First-principles data

* vanadium dioxide(R): LDA average DOS within approximately ±0.2 eV of the Fermi level 0.789 states/eV per atom, G_Hill 123.7 GPa, VRH Young's modulus 323.2 GPa, c11 358.7 GPa, c12 274.9 GPa, c13 194.8 GPa
* Co-Pd compound CoPd (P-6m2, no. 187), under uniaxial strain of +2.4% in the [11-20] direction: LDA average DOS within approximately ±0.2 eV of the Fermi level 1.076 states/eV per atom, mean Fermi speed 3.154 10⁵ m/s, spin polarisation near the Fermi level -73.69 %, largest atomic spin magnetic moment 1.893 Bohr magnetons [experimental value: unstrained Co0.5Pd0.5 (alloy, Fm-3m): ordered moment 1.97 μB (for Co, magnetic diffuse neutron scattering)]
* PbSrIr2O6 (P-6m2): LAK average DOS within approximately ±0.2 eV of the Fermi level 0.462 states/eV per atom
* CeTe3, sheet, -1% biaxial strain in its plane: r²SCAN+rVV10 (remark: doubtful) average DOS within approximately ±0.2 eV of the Fermi level 0.424 states/eV per atom, spin polarisation near the Fermi level 56.40 %
* Ru-Al-Cu compound RuAl3Cu2 (P4mm, no. 99), at p = 1.5 GPa: PBEsol average DOS within approximately ±0.2 eV of the Fermi level 0.566 states/eV per atom
* zinc selenide (P6_3/mmc, no. 194): PBEsol (remark: doubtful) average DOS within approximately ±0.2 eV of the Fermi level 0.101 states/eV per atom
* Pt3PdGeSi3 (Pm, no. 6), +0.5% equibiaxial strain in (010): rev-vdW-DF2 average DOS within approximately ±0.2 eV of the Fermi level 0.256 states/eV per atom, strain energy per atom 0.509 meV atom⁻¹, half-trace of the in-plane stress tensor (compression negative) 0.994 GPa
* Sc-Ir-Cu-Zn compound Sc4IrCuZn2 (R-3m, no. 166): PBEsol average DOS within approximately ±0.2 eV of the Fermi level 0.548 states/eV per atom
* NbNiAl2 (I-4m2), +4.5% shear strain between [110] and [001]: PBE average DOS within approximately ±0.2 eV of the Fermi level 0.834 states/eV per atom, mean Fermi speed 2.916 10⁵ m/s
* alpha-scandium, at p = 6 GPa: PBE average DOS within approximately ±0.2 eV of the Fermi level 1.827 states/eV per atom, mean Fermi speed 2.580 10⁵ m/s
* In4NAs3 (Pmm2, no. 25): PBE average DOS within approximately ±0.2 eV of the Fermi level 0.046 states/eV per atom
* Co-Cu-Sn compound CoCu2Sn (P-6m2, no. 187): rSCAN (remark: not the ground state; doubtful: the run may have ended in a false, metastable or unconverged electronic or spin state) average DOS within approximately ±0.2 eV of the Fermi level 1.354 states/eV per atom, mean Fermi speed 2.148 10⁵ m/s, spin polarisation near the Fermi level -70.02 %, largest atomic spin magnetic moment 1.955 Bohr magnetons
* Se (C2/m): r²SCAN+D3(BJ) (remark: doubtful: the k-mesh, or the interpolation on it, may be too coarse) average DOS within approximately ±0.2 eV of the Fermi level 0.115 states/eV per atom
* TaCd3 (Pm-3m): PBE average DOS within approximately ±0.2 eV of the Fermi level 0.393 states/eV per atom, mean Fermi speed 5.114 10⁵ m/s
* Ga4C (gallium carbide) (P-43m, no. 215): SCAN average DOS within approximately ±0.2 eV of the Fermi level 0.303 states/eV per atom
* TiVI6 (titanium vanadium iodide) (P-31m, no. 162), under uniaxial strain of -0.5% in the [0001] direction: PBE+D3(BJ) average DOS within approximately ±0.2 eV of the Fermi level 0.561 states/eV per atom, spin polarisation near the Fermi level 56.34 %, largest atomic spin magnetic moment 2.128 Bohr magnetons, strain energy per atom 0.187 meV atom⁻¹, stress along the uniaxial loading direction (positive for tension) -0.252 GPa
* Co3NiSi4 (R3), +2% biaxial strain in the (11-20) plane: PBE average DOS within approximately ±0.2 eV of the Fermi level 0.408 states/eV per atom
* Ti2SiGe (Pmmm, no. 47): PBE+SOC average DOS within approximately ±0.2 eV of the Fermi level 0.608 states/eV per atom
* δ-hafnium nitride, at p = 4.5 GPa: PBEsol average DOS within approximately ±0.2 eV of the Fermi level 0.305 states/eV per atom, mean Fermi speed 10.94 10⁵ m/s, direction-averaged Drude plasma frequency 9.241 eV, orientationally averaged ρλ figure of merit 6.561 10⁻¹⁶ Ω m² [experimental value: HfN (Fm-3m): plasma energy 7.3 eV (film, 295 K, Drude-Lorentz fit to published optical spectra)]
* bcc niobium: r²SCAN+SOC average DOS within approximately ±0.2 eV of the Fermi level 1.446 states/eV per atom, mean Fermi speed 5.825 10⁵ m/s
* Ti2PtNiSi4 (titanium platinum nickel silicide) (Pm, no. 6): PW91 average DOS within approximately ±0.2 eV of the Fermi level 0.378 states/eV per atom
* CuSnO2 (copper tin oxide) (P4mm, no. 99): PBE+D3(BJ) average DOS within approximately ±0.2 eV of the Fermi level 0.442 states/eV per atom, mean Fermi speed 3.223 10⁵ m/s
* RuNbO4 (I-4m2): SCAN average DOS within approximately ±0.2 eV of the Fermi level 0.496 states/eV per atom
* Ni-Ag compound NiAg (P4/mmm, no. 123), cell parameters taken from NiCu: LDA (remark: doubtful) average DOS within approximately ±0.2 eV of the Fermi level 0.807 states/eV per atom
* Mn-Co-Pb-Sn compound MnCo3PbSn3 (R3, no. 146): LDA average DOS within approximately ±0.2 eV of the Fermi level 0.853 states/eV per atom, spin polarisation near the Fermi level -54.52 %, largest atomic spin magnetic moment 2.255 Bohr magnetons
* Ca2SnPBr3 (P4/mmm, no. 123): r²SCAN+rVV10 average DOS within approximately ±0.2 eV of the Fermi level 0.078 states/eV per atom
* InAl3C3 (indium aluminum carbide) (P-6m2, no. 187), under uniaxial strain of +1.5% in the [1-100] direction: PBEsol average DOS within approximately ±0.2 eV of the Fermi level 0.263 states/eV per atom, strain energy per atom 1.281 meV atom⁻¹, stress along the uniaxial loading direction (positive for tension) 2.082 GPa
* Mn-Co-Pt compound Mn2Co3Pt3 (Pmm2, no. 25), cell parameters taken from Mn2Co3Ni3: r2SCAN (remark: doubtful: it relaxed to a cell whose proportions differ from the given one's by over 8%) average DOS within approximately ±0.2 eV of the Fermi level 0.808 states/eV per atom, spin polarisation near the Fermi level -11.82 %, largest atomic spin magnetic moment 3.387 Bohr magnetons
* Ti-Ta-Re compound TiTaRe2 (Pmmm, no. 47): PBE average DOS within approximately ±0.2 eV of the Fermi level 0.507 states/eV per atom, mean Fermi speed 5.900 10⁵ m/s
* A15 triniobium tin (Pm-3n, no. 223), at p = 6 GPa: r2SCAN average DOS within approximately ±0.2 eV of the Fermi level 1.360 states/eV per atom
* SrTiSi2 (strontium titanium silicide) (Pmc2_1, no. 26), at p = 8 GPa: PBE average DOS within approximately ±0.2 eV of the Fermi level 0.757 states/eV per atom
* Hf2VWMn4 (R-3m), on the lattice of Ti2VWMn4: LDA average DOS within approximately ±0.2 eV of the Fermi level 0.584 states/eV per atom